DFT results

SnGeSi2O8 (Cmmm), +0.8% biaxial strain in the (001) plane by PBE → mean atomic volume 9.7 Å3/atom
In6GaSb7 (R3m) by PBEsol → ΔH$_{f}$ -0.07 eV/atom
rutile-type SiO$_{2}$, at 6 GPa by SevenNet-l3i5+D3(BJ) (machine-learned potential) → mean atomic volume 7.7 Å3/atom; vs measured: SiO2 (P42/mnm) at ambient pressure: volume = 7.76 Å³/atom (diffraction)
RuNiSi$_{4}$ (P4/mmm, tetragonal) by PET-OMat-S (machine-learned potential) → G$_{VRH}$ 45.31 GPa, Young's modulus E in the Hill approximation 123.7 GPa, single-crystal elastic constant C11 218.1 GPa, single-crystal elastic constant C12 100.7 GPa, single-crystal elastic constant C13 131.7 GPa, single-crystal elastic constant C33 207.1 GPa
IrNiSi2 (P4mm) by PBE → density of states N(E) averaged over approximately E$_{F}$ ± 0.2 eV 0.396 states/eV per atom, average electron speed at the Fermi level 4.409 10⁵ m/s
NbW$_{3}$Se$_{8}$ (Pmm2, orthorhombic), +3.6% uniaxial strain along [100], other dimensions held by PBE+D3(BJ) → density of states N(E) averaged over approximately E$_{F}$ ± 0.4 eV 0.259 states/eV per atom, E(ε) − E(0) 13.65 meV/atom, uniaxial stress (tension positive) 5.871 GPa
InGaAlAs$_{3}$ (Cm, monoclinic) by r2SCAN → ΔH$_{f}$ -0.48 eV/atom
FeCoHfSi$_{2}$ (Pbcm, orthorhombic) by PBE → total magnetic moment per atom 0.00 μB per atom
PbSn3Se8 (Cmmm) by PBEsol → density of states N(E) averaged over approximately E$_{F}$ ± 0.4 eV 0.506 states/eV per atom
In7P4As3 (Cm), +1.2% biaxial strain in the (001) plane by GFN1-xTB (tight binding) → mean atomic volume 27.5 Å3/atom
ordered InSe$_{0.75}$S$_{0.25}$ (P3m1, trigonal) by GW (G₀W₀@PBE) → calculated bandgap energy 0.92 eV
GaAl$_{2}$AsSb$_{2}$ (Imm2, orthorhombic), at 1.5 GPa by PBEsol+D3(BJ) → calculated bandgap energy 0.55 eV
c-BN, at 3 GPa by PBE → direction-averaged optical dielectric constant 4.606, n$_{∞}$ (orientational average) 2.146, n$_{e}$ − n$_{o}$ 0.000; vs measured: BN (F-43m) at ambient pressure: refractive index = 2.1 (300 K, infrared); BN (hexagonal layered (hBN), P63/mmc) at ambient pressure: size of the birefringence = 0.9 (single crystal, at 250 nm, optically negative, imaging spectroscopic ellipsometry); BN (zincblende, F-43m) at ambient pressure: electronic permittivity = 4.5
TaMoN (P3m1) by PET-OMAD-S (machine-learned potential) → minimum optical phonon frequency ω$_{min}$ at the Γ point (imaginary modes negative) 113.4 cm^-1
hexagonal alpha-Al$_{2}$S$_{3}$, +1% biaxial strain in the (0001) plane by PBE → static dielectric constant κ 8.5
ordered Ta$_{0.5}$Nb$_{0.5}$N (P$\bar{3}$m1, trigonal), +1.2% biaxial strain in the (0001) plane by PET-OMAD-S (machine-learned potential) → E(ε) − E(0) 5.317 meV/atom, half-trace of the in-plane stress tensor (compression negative) 6.629 GPa
LiLaSb2O7 (I-4m2), -4.5% biaxial strain in the (001) plane by LDA → orientationally averaged effective hole mass (harmonic average) 1.769 m_0, half-trace of the in-plane stress tensor (compression negative) -6.861 GPa
Cs$_{2}$MnS$_{2}$ (Ibam, orthorhombic) by WC → total magnetic moment per atom 1.00 μB per atom
ZrNbN$_{2}$ (P4/mmm, tetragonal), -1% uniaxial strain along [001] by LAK → calculated bandgap energy 0.00 eV
Ba$_{2}$CuTeSe$_{6}$ (I4/m, tetragonal) by PBEsol (remark: without LO-TO splitting) → highest optical phonon frequency at Γ 223 cm^-1
InGaS2 (P-6m2), at 1 GPa by PBEsol+D3 → mean atomic volume 22.5 Å3/atom
TiNbRu$_{2}$ (P4/mmm, tetragonal) by r2SCAN (remark: without LO-TO splitting) → highest optical phonon frequency at Γ 304 cm^-1
ScAlBN3 (P3m1) by revTPSS → calculated bandgap energy 2.18 eV
Sr$_{2}$TiSnO$_{6}$ (Fm$\bar{3}$m, cubic), +3% uniaxial strain along [110] by rigid-ion Morse (force field) → mean atomic volume 12.9 Å3/atom
ordered Si$_{0.5}$Ge$_{0.5}$C$_{7}$ (Imm2, orthorhombic), -1.5% biaxial strain in the (001) plane by HSE06@PBE → calculated direct gap E$_{g}$,dir 2.330 eV
ZrGe$_{3}$O$_{8}$ (Pm, monoclinic) by rigid-ion Morse (force field) → mean atomic volume 14.2 Å3/atom
GeSSe (P3m1, trigonal) by r2SCAN+D3(BJ) (remark: without LO-TO splitting) → highest optical phonon frequency at Γ 368 cm^-1
MoW$_{2}$Se$_{6}$, isolated sheet by LDA+SOC → EA 3.88 eV
CaZn$_{2}$Sb$_{2}$ (P$\bar{3}$m1, trigonal), at 4 GPa by PBE → lattice constant a 4.393 angstrom, c-axis lattice parameter 7.247 angstrom, density 5.682 g/cc, mean NN distance 2.762 angstrom, smallest first-neighbour distance of zinc 2.671 angstrom, longest Zn–neighbour distance in the first coordination sphere 2.753 angstrom; vs measured: CaZn2Sb2 (trigonal CaAl2Si2 type, P-3m1) at ambient pressure: a = 4.434, c = 7.449 Å (173 K, single crystal x-ray diffraction)
Ag2GaAl3 (Pmmm), at 3 GPa by SCAN → density of states N(E) averaged over approximately E$_{F}$ ± 0.2 eV 0.367 states/eV per atom
CaCu5-type ThNi$_{5}$, +1.5% biaxial strain in the (0001) plane by r2SCAN → total magnetic moment per atom 0.23 μB per atom
ScSbTe$_{3}$, isolated sheet by HSE06 (remark: doubtful) → calculated direct gap E$_{g}$,dir 1.392 eV